First-principles data

Ti2Pd3Pt3 (space group P63/mmc) by r2SCAN meta-GGA => bulk modulus 229 GPa
Li₆Fe₂O₇ (space group #2) by HSE06 hybrid DFT => highest vibration at Γ, without the longitudinal shift, in HSE06 728 cm⁻¹, scattering efficiency of the strongest Raman line above 50 cm⁻¹ in HSE06 502.0 10⁻⁹ per cm and steradian, scattering efficiency of all the Raman lines above 50 cm⁻¹, longitudinal ones aside, in HSE06 2321.3 10⁻⁹ per cm and steradian, share of the strongest Raman line in the spectrum's area, in HSE06 22 %
PbMn₂O₆ (space group #162) by r2SCAN meta-GGA => density 7.13 g/cm³, energy above competing phases -32 meV/atom, cohesive energy 4.62 eV/atom
Sr₅Bi₃O (space group #62), temperature: 300 by Boltzmann equation in r2SCAN+rVV10 => mean width of the phonons, as a share of their frequency, at 300 K by the Boltzmann equation in r2SCAN 2.83 %, share of the lattice thermal conductivity that is tunnelling between modes at 300 K by the Boltzmann equation in r2SCAN 19.28 %
HfRe (space group #221), (111) surface plane by r2SCAN meta-GGA => work function 3.99 eV
BiScO4 (space group P2/c) by HSE06, with r2SCAN's spin-orbit correction => calculated band gap in the photodiode 2.62 eV
Ruddlesden–Popper Sr₃Sn₂O₇ (space group #36), temperature: 300 by HSE06 hybrid DFT => lattice thermal conductivity in its best direction at 300 K by the Boltzmann equation in HSE06 2.96 W/(m K), mean lattice thermal conductivity with one isotope of each element at 300 K by the Boltzmann equation in HSE06 2.67 W/(m K), share of the heat-carrying phonons' scattering that is by four-phonon collisions at 300 K by the Boltzmann equation in HSE06 12.0 %, free path beyond which half of the heat is carried at 300 K by the Boltzmann equation in HSE06 30.8 nm, lattice thermal conductivity along a at 300 K by the Boltzmann equation in HSE06 2.31 W/(m K), lattice thermal conductivity along b at 300 K by the Boltzmann equation in HSE06 2.74 W/(m K)
sodalite-type tetracalcium trialuminate by r2SCAN meta-GGA => volume 14.8 Å³ per atom [expt.: volume 15.12 Å³/atom (diffraction)]
YCu₂Ge₂ (space group #139), (103) surface plane by r2SCAN+rVV10 => surface energy 1.27 J/m²
Li₄Mn₃Ti₂O₁₀ (space group #2) by r2SCAN+U => calculated band gap 1.19 eV
MgSnAsP (space group I212121) by r2SCAN+rVV10 with the gap of HSE06, with independent particles => highest principal refractive index at 1550 nm 3.05
Cu₂B₂Se₃S (space group #5) by an optimally tuned hybrid (PBE-based, with a spin-orbit correction) => calculated excess of the least direct gap over the band gap, by the optimally tuned hybrid 0.00 eV
ScTi4N5 (space group I4/m) by r2SCAN meta-GGA => formation energy -1.98 eV per atom
Sr₃MgGeN₄ (space group #52) by r2SCAN meta-GGA => volume 16.4 Å³ per atom [expt.: volume 16.37 Å³/atom (diffraction)]
V₅AlC₂ (space group #71) by r2SCAN meta-GGA => phonon-limited resistivity at 300 K along the best direction in r2SCAN, with any correction for spin-orbit coupling 27.92 μΩ cm
Cr3Ta8O24 (space group Pmm2) by r2SCAN+U (remark: without scattering by electrons or spins; metallic, and in good metals electrons carry most of the heat; the lattice part leaves out scattering by electrons, so may be too high) => mean lattice thermal conductivity with one isotope of each element at 300 K by the Boltzmann equation in r2SCAN+U 5.65 W/(m K)
ErFe6Ga6 (space group Immm) by r2SCAN+DMFT at 600 K with a fixed double counting, paramagnetic, from the conductivity under 0.5 eV => plasma energy of the conductivity under 0.5 eV by DMFT 3.83 eV
Mg2Al2S5 (space group P-3m1) by DD-RSH-CAM => calculated band gap 3.72 eV
NbVO₅ (space group #62) by r2SCAN meta-GGA => density 3.22 g/cm³, energy above competing phases -35 meV/atom, cohesive energy 6.33 eV/atom
stannite CuZn₂GaS₄ by r2SCAN+rVV10 => volume 18.9 Å³ per atom [expt.: volume 19.03 Å³/atom (299 K, diffraction)]
Pd₈Ge (space group #139) by r2SCAN+rVV10, from the optical spectrum => plasma energy of the free electrons 5.33 eV
ZrNb₃ (space group #71) by r2SCAN meta-GGA => density 8.02 g/cm³, energy above competing phases 72 meV/atom, cohesive energy 6.18 eV/atom, states at Fermi level 1.52 per eV per atom
CuIn5Te8 (space group P-4), (111) surface by r2SCAN+rVV10 (remark: may be polar) => surface energy 0.51 J/m²
Sr6HfSe8 (space group Fm-3m) by r2SCAN meta-GGA => lattice thermal conductivity in its best direction at 300 K by the Boltzmann equation in r2SCAN 3.34 W/(m K)
AuScS2 (space group P63/mmc) by r2SCAN+rVV10 => formation energy -1.37 eV per atom
Zn₄MnSe₄S (space group #44), (110) surface plane by r2SCAN meta-GGA => surface energy 0.60 J/m²
Ti3Sn7O20 (space group Cmmm) by Boltzmann equation in r2SCAN => share of the lattice thermal conductivity that is tunnelling between modes at 300 K by the Boltzmann equation in r2SCAN 5.13 %, ratio of the best direction's lattice thermal conductivity to the worst's at 300 K by the Boltzmann equation in r2SCAN 1.28, lattice thermal conductivity in its worst direction at 300 K by the Boltzmann equation in r2SCAN 14.60 W/(m K), mean width of the phonons, as a share of their frequency, at 300 K by the Boltzmann equation in r2SCAN 1.45 %, mean lattice thermal conductivity in r2SCAN at 300 K 16.3 W/(m K)
NdAuGa3 (space group I4mm), wavelength: 300, thickness: 10 by PBEsol, from the optical spectrum => plasma energy of the free electrons 4.35 eV
InTaO₃ (space group #12) by HSE06 hybrid DFT => formation energy -2.28 eV per atom
Mg₂BN₂Br (space group #15) by r2SCAN meta-GGA => lattice thermal conductivity along a at 300 K by the Boltzmann equation in r2SCAN 4.76 W/(m K), lattice thermal conductivity along b at 300 K by the Boltzmann equation in r2SCAN 4.40 W/(m K), lattice thermal conductivity along c at 300 K by the Boltzmann equation in r2SCAN 4.08 W/(m K), free path beyond which half of the heat is carried at 300 K by the Boltzmann equation in r2SCAN 8.4 nm, mean lattice thermal conductivity with one isotope of each element at 300 K by the Boltzmann equation in r2SCAN 4.52 W/(m K), share of the heat-carrying phonons' scattering that is by four-phonon collisions at 300 K by the Boltzmann equation in r2SCAN 18.4 %
InSCl (space group #59), temperature: 300 by r2SCAN+rVV10 => lattice thermal conductivity along c at 300 K by the Boltzmann equation in r2SCAN 1.11 W/(m K)
KTlPb (space group #74) by r2SCAN meta-GGA => volume 34.5 Å³ per atom